Simulation summary

## Ta2O5 [Pmm2], -1% biaxial strain in the (001) plane
r2SCAN results
computed min. direct gap: 3.141 eV
experiment: unstrained Ta2O5 (Amm2): band gap = 4.0 eV (powder, diffuse reflectance)